Calculated properties

formula; symmetry; theory; remark; bulk modulus [GPa]; experiment
BaGa₄Zn₃; P4/mmm, no. 123; DFT-PBEsol; -; 59; -
LiRbS; P4/nmm, no. 129; PET-OMAD-S (machine-learned potential); -; 26; -
La5YIn2N2; I4/mmm; DFT-PBEsol; -; 74; -
Br₆InRbSn; P312, no. 149; hybrid DFT (HSE06); -; 11; -
C₄TaTi₂V; P2/m, no. 10; DFT-PBEsol; -; 298; -
AgAlO₈Te₂; C2/m, no. 12; DFT-PBEsol; -; 35; -
Ga₂SeTe₂; Cc, no. 9; DFT-PBEsol; -; 27; Ga2SeTe2 (defect zincblende, semi-periodic 2D vacancy structures, F-43m): bulk modulus = 40.5 GPa (powder, 300 K, high-pressure X-ray diffraction in diamond anvil cell)
CGa₂Ti₆; P4/mmm, no. 123; DFT-PBEsol; -; 142; -
TaSnSe2; P-6m2; hybrid DFT (HSE06); -; 66; -
AgRbTe; P6̄m2, no. 187; DFT-PBEsol; -; 27; -
AlC₂Hf; P4/mmm, no. 123; PET-MAD-S 1.6 (machine-learned potential); -; 240; -
V3NbRu2; P4/mmm; PET-OMAD-S (machine-learned potential); -; 217; -
CdCl₆KTl; P312, no. 149; DFT (LDA); doubtful: it relaxed to a cell whose proportions differ from the given one's by over 8%; 22; -
Al₃LaN₆Sc₂; P3m1, no. 156; DFT-PBEsol; -; 201; -
C₂NbTaW; P2/m, no. 10; DFT (r2SCAN); -; 298; -
Cu₂Te₄VY; P2/m, no. 10; DFT-PBEsol; -; 50; -